Calculated properties

When K2ZnH4 in Pnma is calculated with HSE06, the theoretical least direct gap is 5.31 eV. When antifluorite Mg2Ge in Fm-3m is calculated with HSE06, the theoretical least direct gap is 1.75 eV and the theoretical band gap with spin-orbit coupling is 0.44 eV. Measurements on it find a smallest direct gap of 1.6 eV (fluorite, Γ15 to Γ1 transition, from optical spectra) and a band gap of 0.54 eV (polycrystal). When BaMg2P2O8 in #148 is calculated with HSE06, the theoretical least direct gap is 7.48 eV. When FeMo3S4 in P-1 is calculated with r2SCAN, the theoretical least direct gap is 0.52 eV. We ran HSEsol on double perovskite CdSr2TeO6 and found that its theoretical least direct gap is 3.78 eV, its density is 6.36 g/cm³ and its energy above competing phases is -30 meV/atom. In experiments on CdSr2TeO6 (P21/c), the band gap is 3.8 eV (powder, diffuse reflectance). When magnesium manganese telluride (Mg4MnTe5) in #82 is calculated with r²SCAN+rVV10, the theoretical least direct gap is 2.64 eV. We ran HSE06 on Sr2NBr in #166 and found that its theoretical least direct gap is 2.94 eV. We ran HSE06 on anti-Ruddlesden-Popper Ca4P2O and found that its theoretical least direct gap is 2.30 eV. When Ga2ZnSiP4 in #121 is calculated with HSE06, the theoretical least direct gap is 2.15 eV. We ran HSE06 on CdGaAlSe4 in I-4 and found that its theoretical least direct gap is 2.67 eV. We ran HSE06 on NiSO4 in #63 and found that its theoretical least direct gap is 5.23 eV, its density is 3.95 g/cm³ and its energy above competing phases is -85 meV/atom. Measurements on it find a density of 4.01 g/cm³ (orthorhombic, 298 K). When CuGaSeS in Cc is calculated with HSE06, the theoretical least direct gap is 1.74 eV and the theoretical band gap with spin-orbit coupling is 1.72 eV. When CuGaSeS (I-42d) is measured, the band gap is 2.08 eV (experimental value quoted from Samanta).